Computed values

DFT-r2SCAN run on AlMnCo2 (P4/mmm, #123) finished: net magnetization = 0.00 Bohr magnetons per atom [expt.: AlMnCo2 (phase not stated): saturation moment per atom = 0.99 μB (5 K, SQUID magnetometry)]
r2SCAN+rVV10 run on MoTiCoS6 (Pm, #6) finished: E_form = -0.95 eV/atom
DFT-r2SCAN run on Cd2BeO3 (Pca21) finished: E_form = -1.78 eV/atom
DFT-r2SCAN run on Au2Cu3Ti (P-62m, #189) finished: calculated band-gap energy = 0.00 eV
DFT-r2SCAN run on VLiSiO4 (Cmcm, #63) finished: modulus of rigidity = 83 GPa, elastic modulus = 211 GPa
r2SCAN+rVV10 run on ZnBeRuLa (Pmma, #51) finished: modulus of rigidity = 33 GPa, elastic modulus = 88 GPa
DFT-r2SCAN run on RhCo2Li (P3m1, #156) (remark: the magnetic order is undecided) finished: net magnetization = 0.95 Bohr magnetons per atom
DFT-r2SCAN run on Sn5In2V3 (Amm2, #38) finished: cell volume per atom = 25.1 Å^3/atom
DFT-r2SCAN run on AgTlSe (Pnma, #62) finished: E_form = -0.31 eV/atom [expt.: formation enthalpy = -74.3 kJ/mol (298 K, EMF)]
r2SCAN+rVV10 run on BiTlCd4As4 (P2/m, #10), (001) surface finished: γ_surf = 0.51 J/m2
DFT-r2SCAN run on PdCuAgO2 (P-1, #2) finished: E_form = -0.53 eV/atom
DFT-r2SCAN run on Ba2AsN3 (Cmcm, #63), (010) surface (remark: perhaps lowered by a distortion) finished: γ_surf = 0.68 J/m2
DFT-r2SCAN run on Al2Co2Si3 (P-1, #2) finished: net magnetization = 0.00 Bohr magnetons per atom
PBEsol+DMFT at 600 K run on AlVO4B (Pnma, #62) finished: proportion of states on the magnetic ions at the poorer edge of the DMFT band gap, defined as 0 if the gap is absent or set by a broad band = 4 %
r2SCAN+rVV10 run on Cu2Bi2Se5 (R-3m, #166) finished: cell volume per atom = 24.8 Å^3/atom
DFT-r2SCAN run on BaSrHf2N4 (P21/m) finished: calculated density = 7.67 g/cm3, decomposition energy (negative if stable) = 3 meV/atom, cohesive energy E_c = 6.06 eV/atom
r2SCAN+U+rVV10 run on SnZrNiO6 (P-1, #2) finished: calculated band-gap energy = 0.54 eV
r2SCAN+rVV10 run on Sn2HfO6 (Pbcn, #60) finished: cell volume per atom = 11.9 Å^3/atom
r2SCAN+rVV10 run on SrTaCu2As3 (Pnma) finished: calculated density = 7.76 g/cm3, decomposition energy (negative if stable) = 43 meV/atom, cohesive energy E_c = 4.57 eV/atom, DOS at the Fermi level = 0.16 per eV per atom
HSEsol run on NaK2SbCl6 (P21/c, #14) finished: E_form = -1.62 eV/atom
r2SCAN+rVV10 run on AlPS4 (I222, #23), (001) surface finished: γ_surf = 0.13 J/m2
DFT-r2SCAN run on V2Nb5N8 (Cmcm, #63), (021) surface finished: γ_surf = 2.11 J/m2
DFT-r2SCAN run on GaMn3Cs3AsF9 (P2, #3) finished: site magnetic moment (max.) = 4.27 Bohr magnetons, μ_0M = 0.00 T, min(E_non-FM) − E_FM = -28 meV per magnetic atom
DFT-r2SCAN run on ordered U2Co2Ga0.5Al0.5 (P4/m, #83) finished: modulus of rigidity = 33 GPa, elastic modulus = 90 GPa